Computed values

| Formula | Space group | System | Functional | Remark | Calculated smallest direct gap [eV] | experiment |
|---|---|---|---|---|---|---|
| Hg₂SiS₄ | I4̄2m | - | DFT (r2SCAN) | - | 1.726 | - |
| Y₄N₂S₂Se | C2/m | (010) surface plane, 3.8 Å film | HISS | - | 3.495 | - |
| AgCdGaTe₃ | Cm | - | hybrid DFT (HSE06) | - | 0.708 | - |
| Ge₅S₂Se₂Te | R3m | (112̄0) surface plane, 7.8 Å film | hybrid DFT (HSE06) | - | 1.461 | - |
| ordered CdSe₀.₅Te₀.₅ | P4/nmm | (100) surface plane, 8.3 Å film | DFT (LDA) | - | 0.805 | - |
| InSnTe | R3̄m | atomically thin sheet, 2 layers | SG4 | doubtful: the gap is so narrow that the bands may be crossed or inverted | 0.133 | - |
| ZrSnS₃Se | Cm | atomically thin sheet, 2 layers | rev-vdW-DF2 | doubtful: the gap is so narrow that the bands may be crossed or inverted | 0.567 | - |
| ScIn₂N₃ | Immm | (010) surface plane, 9.3 Å film | DFT (r2SCAN) | - | 1.023 | - |
| gallium diiodide | C2 | (100) surface plane, 8.2 Å film | HSE12s | - | 3.525 | - |
| KICl2 | C2/c | (001) surface, 13.0 Å film | DFT (r2SCAN) | - | 2.790 | - |
| Ag₂AlF₅ | - | thin film exposing the (010) face, about 14 Å thick (on the ordered crystal's own axes), with Cl for the outermost F | hybrid DFT (HSE06) | - | 2.738 | - |
| YbVO4 | I41/amd | - | DFT (PBEsol) | doubtful; 4f levels left out | 2.892 | band gap 3.79 eV (optical absorption) |
| MgZn3Se3Te | R3m | (11-20) surface, 6.2 Å film | HISS+SOC | - | 3.125 | - |
| CdHg₃ZnSe₅ | Imm2 | (100) surface plane, 8.5 Å film | SG4 | - | 0.802 | - |
| Mg₂CdS₂Se | Cmc2₁ | (100) surface plane, 6.2 Å film | HISS | - | 4.107 | - |
| K2NiF6 | Fm-3m | (111) surface, 14.0 Å film | v2-sregTM | - | 2.349 | - |
| WAlO₄ | C2/m | (110) surface plane, 4.8 Å film | hybrid DFT (HSE06) | - | 2.174 | - |
| Fr4HfTe4 | I-42m | (110) surface, 16.4 Å film | hybrid DFT (HSE06) | - | 2.690 | - |
| MgCd₂Hg₂S₅ | I4̄m2 | (100) surface plane, 6.2 Å film | DFT (PBEsol) | - | 1.221 | - |
| α-magnesium sesquicarbide | - | (001) surface plane, 9.3 Å film | hybrid DFT (HSE06) | - | 1.706 | - |
| CsAsH₂ | Cm | (010) surface plane, 5.9 Å film | hybrid DFT (HSE06) | - | 2.498 | - |
| HgGa₂Po₄ | I4̄2m | (101) surface plane, 16.5 Å film | DFT (PBEsol) | - | 0.285 | - |
| strontium zirconate | C2/c | (010) surface plane, 10.0 Å film | HSE12 | - | 4.554 | - |
| Hf₃Zr₂S₉Te | Cm | - | rev-vdW-DF2 | - | 0.233 | - |